Calculated properties

Crystal	Space group	System	expt.	Functional	Remark	Result
MgLu	-	(11-20) surface slab, thickness ≈ 10 Å, Sc substituted for the outermost Lu	-	PBEsol	-	WF 3.36 eV
SiGe₂N₄	#11	(010) surface, 7.6 Å thin film	-	MS2	doubtful: it includes the strain energy of another functional's geometry	E_surf 2.36 J m-2
NbMoS₄	#12	-	-	PBE+D3(BJ)	-	length of lattice vector a 24.39 Å; unit-cell edge length b 3.232 Å; unit-cell parameter c 5.603 Å; crystallographic density D_x 4.897 g/cc; nearest-neighbor distance averaged over all atoms 2.416 Å; lattice angle β of the conventional cell 103.1 deg
Al2AsP	P3m1	neutral As vacancy (site 2 of 3), 48-atom cell, from the pure elements	-	MACE-MPA-0 (machine-learned potential)	-	formation enthalpy 3.24 eV
gamma-CuI	F-43m	-	band gap = 3.12 eV (zincblende, direct, T up to about 10 K)	HSEsol	-	calculated min. direct gap 2.515 eV
NaSrP	#189	(10-10) surface, 6.7 Å thin film	-	PBEsol	doubtful: it includes the strain energy of another functional's geometry	E_surf 0.76 J m-2
IrPt₃Si₄	#6	-	-	PBE	-	D(E) averaged from about 0.4 eV below to about 0.4 eV above E_F 0.233 states/eV per atom
fct CoPt	-	-	ordered moment = 1.7 μB (for Co, on a powder)	PBE	-	D(E) averaged from about 0.2 eV below to about 0.2 eV above E_F 1.129 states/eV per atom; average electron speed at the Fermi level 3.798 10⁵ m/s; spin polarization near the Fermi level -64.21 %; largest single-site spin moment (m_max) 1.953 μ_B
WAs	#109	-	-	LDA	-	average volume per atom 15.8 Å^3/atom
Cd₃SSeTe	#156	neutral tellurium-on-sulfur antisite (site 2 of 2), 36 atoms per supercell	-	PBE+D3(BJ)	-	calculated energy gap between occupied and unoccupied states 0.133 eV
TiWO₅	#31	(100) surface, 7.6 Å thin film	-	r²SCAN	-	E_surf 0.56 J m-2
TaNbCN	#174	-	-	PET-OMat-S (machine-learned potential)	-	E_form -0.68 eV atom⁻¹
Au₃Cu₂BiIn₂Sn	#156	-	-	PBE+D3(BJ)	-	E_form 0.02 eV atom⁻¹
diamond cubic Si	Fd-3m	(001) surface, 15.0 Å film, hydrogen-capped	-	LAK	doubtful: it includes the strain energy of another functional's geometry	surface formation energy with respect to the bulk and H₂ molecules 0.364 J m-2
Zr₂TiSnO₈	#119	-	-	LDA+U	doubtful	direction-averaged hole mass m_h (harmonic mean) 3.284 m₀
MgTiO3	C2/m	neutral Ti vacancy, 30-atom cell, from the pure elements	-	BLYP	doubtful: it includes the strain energy of another functional's geometry	formation enthalpy 14.27 eV